GGA-PBEsol run on titanium tribromide, Pb dopant on a Ti site (PbTi) in a sheet, 1 in 8 finished: E_vac − E_F = 5.06 eV
GGA-PBE run on Mg3ZnSe4 (P-43m) finished: hole conductivity effective mass (directional harmonic mean) = 0.430 m_0, Voigt–Reuss–Hill shear modulus = 18.19 GPa, E_VRH = 48.45 GPa, highest Γ-point phonon frequency of the simulation cell = 298.0 1/cm, mixing enthalpy with respect to F-43m ZnSe and F-43m MgSe = 9.718 meV/atom, Poisson's ratio from the Hill-averaged bulk and shear moduli = 0.332
GGA-PBEsol run on delafossite InCuO2 (R-3m) finished: cell length a = 3.310 Å, c = 17.31 Å, calculated density = 6.381 g/cm^3, mean NN distance = 1.915 Å, In–neighbour distance averaged over the 6 closest atoms = 2.185 Å [measured: a = 3.29, c = 17.39 Å (3-layer polytype, powder)]
GGA-PBE run on tetragonal zirconium dioxide finished: calculated band gap = 4.06 eV [measured: band gap 5.8 eV (tetragonal)]
PBEsol+D3 run on demicheleite-(Cl) (bismuth sulfide chloride), neutral H in an interstitial position (H_i), 24-atom cell, from the pure elements (remark: doubtful: it includes the strain energy of another functional's geometry) finished: formation enthalpy = 0.78 eV
GGA-PBEsol run on orthorhombic NiGe (Pnma), (100) surface, 10.7 Å film finished: E_vac − E_F = 4.73 eV
GGA-PBEsol run on ordered Si0.5Ge0.25Sn0.25 (R3m, #160), (11-20) surface, 8.2 Å film, hydrogen-capped finished: EA = 3.54 eV
SCAN run on HfNbCN (R3m, #160) finished: near-Fermi-level density of states (DOS, window half-width ≈ 0.4 eV) = 0.306 states/eV per atom